Calculated properties

AlB2-type NbB2 (P6/mmm) by r2SCAN => single-crystal elastic constant C13 195.4 GPa, single-crystal elastic constant C33 432.3 GPa, single-crystal elastic constant C44 211.8 GPa, Poisson's ratio (Voigt–Reuss–Hill average) 0.222, longitudinal wave speed c_L in a polycrystal 9.130 km/s, transverse elastic wave velocity in the polycrystal 5.461 km/s
wurtzite AlSb (P63mc), -2% biaxial strain in the (10-10) plane by PBE (remark: without LO-TO splitting) => highest optical phonon frequency at Γ 324 cm-1 [measured: unstrained AlSb (F-43m): highest zone-centre phonon 319 cm⁻¹ (infrared reststrahlen reflectivity)]